At the GGA-PBEsol level, a neutral Pd-on-Ge antisite (next to 3 Nb and 6 Pd) in NbPdGe [P-62m] (27-atom cell) shows a density of electronic states g(E) within roughly 0.4 eV on either side of the Fermi level of 0.655 states/eV per atom. According to HSE, NbRuCu [I4mm] has a density of electronic states g(E) within roughly 0.4 eV on either side of the Fermi level of 0.385 states/eV per atom. According to rVV10, a neutral Cl vacancy (1-fold site) in ICl [Cm] (32-atom cell, I-rich) has a formation energy E<sub>f</sub> of 0.08 eV. According to r²SCAN+D4, a neutral Ag vacancy (VAg) in AgCu<sub>2</sub> [I4/mmm] (27-atom cell) has a density of electronic states g(E) within roughly 0.4 eV on either side of the Fermi level of 0.283 states/eV per atom. At the r²SCAN+rVV10 level, a Zn dopant on a Ga site (ZnGa) in Fe<sub>4</sub>CoGa [P4/mmm] (1 in 4) (remark: doubtful) shows a net spin magnetic moment per cell of 49.14 Bohr magnetons. Measurements on Ag2HgS2 (P21/c) find a volume of 20.34 Å³/atom (diffraction). According to r²SCAN, imiterite (Ag<sub>2</sub>HgS<sub>2</sub>) has a cell volume per atom of 20.8 Å^3/atom. At the r²SCAN+rVV10 level, a (0001) slab of cobalt [R-3m] (22.6 Å film) shows a net magnetization of 1.85 Bohr magnetons per atom. At the HSE level, Cu<sub>4</sub>Zn<sub>2</sub>SnGeSeS<sub>3</sub>Te<sub>4</sub> [Cm] shows a calculated bandgap of 0.36 eV. At the DFT-LDA level, ScGeSbSe<sub>4</sub> [R3m] shows a density of electronic states g(E) within roughly 0.4 eV on either side of the Fermi level of 0.153 states/eV per atom. At the HSEsol level, a Hf dopant on a Zr site (HfZr) in Zr<sub>4</sub>RhGe [I422] (1 in 16) shows a density of electronic states g(E) within roughly 0.4 eV on either side of the Fermi level of 0.747 states/eV per atom. According to r²SCAN+SOC, a neutral Bi-on-Te antisite (site 2 of 2) in Sc8Bi3AsTe4 [R-3m] (32-atom cell, from the pure elements) (remark: doubtful: it includes the strain energy of another functional's geometry) has a formation energy E<sub>f</sub> of 0.95 eV. At the MACE-MPA-0 (machine-learned potential) level, Mg<sub>4</sub>YPt<sub>5</sub> [P4/mmm] shows a formation energy from the elements of -0.90 eV atom⁻¹. According to GGA-PBEsol, RuNi<sub>4</sub>Si<sub>10</sub> [C2/m] has a density of electronic states g(E) within roughly 0.4 eV on either side of the Fermi level of 0.265 states/eV per atom. According to GGA-PBEsol, a neutral Ta vacancy (VTa) (site 1 of 3) in Ta<sub>6</sub>MoC<sub>7</sub> [C2/m] (42-atom cell, from the pure elements) has a formation energy E<sub>f</sub> of 4.07 eV. According to r²SCAN, BaSrHfNbO<sub>6</sub> [F-43m] has a length of lattice vector a of 8.217 angstrom. According to r²SCAN, a neutral Ni-on-Co antisite (NiCo) in CoNi<sub>2</sub>Cu<sub>5</sub> [Pm] (32-atom cell) has a density of electronic states g(E) within roughly 0.4 eV on either side of the Fermi level of 0.661 states/eV per atom, a near-E<sub>F</sub> spin polarization of -49.21 %, a net spin magnetic moment per cell of 10.01 Bohr magnetons and a maximum local spin moment of 2.050 Bohr magnetons. At the GGA-PBEsol level, Ni substituting for Li in Li2Ba2ZrS5 [C2/m] (1 in 6) shows a substitution energy of 1.98 eV. At the GGA-PBEsol level, a Tl dopant on an In site (TlIn) (next to 4 In and 2 Se) in indium(I) selenide [C2/m] (1 in 16) shows a length of lattice vector a of 11.91 angstrom, a unit-cell edge length b of 4.355 angstrom, a lattice constant c of 7.958 angstrom, an average nearest-neighbor distance at the 6-coordinate dopant site of 3.186 angstrom and a per-atom volume change ΔV/V<sub>0</sub> of 0.420 %. According to DFT-LDA, Y2S2Se [Immm] has a calculated smallest direct gap of 1.943 eV. At the r²SCAN level, Li2CaAg2P2 [R-3m] shows a cell volume per atom of 17.5 Å^3/atom. At the PBEsol+SOC level, a Cu dopant on a Hg site (CuHg) in MgHgZn<sub>2</sub>S<sub>4</sub> [I-42m] (1 in 4) (remark: doubtful) shows a net spin magnetic moment per cell of 0.406 Bohr magnetons, a maximum local spin moment of 0.155 Bohr magnetons and a maximum on-site orbital magnetic moment (absolute value) of 0.015 Bohr magnetons. According to HSE, a (001) slab of Ba<sub>2</sub>MgO<sub>3</sub> [C2/c] (18.7 Å film) has a calculated bandgap of 3.85 eV. According to rMS-RPBEl, C substituting for O (site 3 of 4) in YInO3 [P63cm] (1 in 18) has a net spin magnetic moment per cell of 2.001 Bohr magnetons and a maximum local spin moment of 0.766 Bohr magnetons. At the GGA-PBEsol level, a (110) slab of half-Heusler TiNiGe [F-43m] (7.9 Å film) shows a surface energy of 2.44 J/m^2. According to HSE12, PdNiGa [P4/nmm] has a density of electronic states g(E) within roughly 0.4 eV on either side of the Fermi level of 0.333 states/eV per atom. According to r²SCAN, CaTa<sub>3</sub>O<sub>8</sub> [Cm] has a mean nearest-neighbour (NN) distance of tantalum for a coordination number of 5 of 1.992 angstrom. According to r²SCAN+SOC, a neutral Mo vacancy (VMo) (site 1 of 2) in TaNbMo<sub>4</sub>P<sub>6</sub> [P-6m2] (48-atom cell, from the pure elements) (remark: doubtful: it includes the strain energy of another functional's geometry) has a formation energy E<sub>f</sub> of 2.75 eV. At the TASK level, a neutral Li interstitial (Li<sub>i</sub>) in lithium hexafluoroplumbate [R3] (36-atom cell) shows a net spin magnetic moment per cell of 1 Bohr magnetons and a maximum local spin moment of 0.360 Bohr magnetons. At the r²SCAN level, a Bi dopant on a Cu site (BiCu) in 2H delafossite cuprous aluminate (1 in 8) shows a length of lattice vector a of 2.847 angstrom, a lattice constant c of 11.66 angstrom, an average nearest-neighbor distance at the 2-coordinate dopant site of 2.193 angstrom and a per-atom volume change ΔV/V<sub>0</sub> of 3.368 %. According to GGA-PBEsol, Ba<sub>2</sub>Sr<sub>2</sub>TiCoO<sub>8</sub> [Amm2] has a near-E<sub>F</sub> spin polarization of -66.66 %, a maximum local spin moment of 0.670 Bohr magnetons and a ΔH<sub>mix</sub> relative to Sr<sub>4</sub>TiCoO<sub>8</sub> (Cmmm) and Ba<sub>4</sub>TiCoO<sub>8</sub> (Cmmm) of 14.30 meV per atom. According to GGA-PBEsol, Sb substituting for W in WCrO4 [Cmmm] (1 in 4) (remark: not the ground state) has a substitution energy of 2.31 eV. At the r²SCAN+SOC level, a Mo dopant on a W site (Mo<sub>W</sub>) in VWCr<sub>2</sub> [P4/mmm] (1 in 8) shows a density of electronic states g(E) within roughly 0.4 eV on either side of the Fermi level of 0.595 states/eV per atom.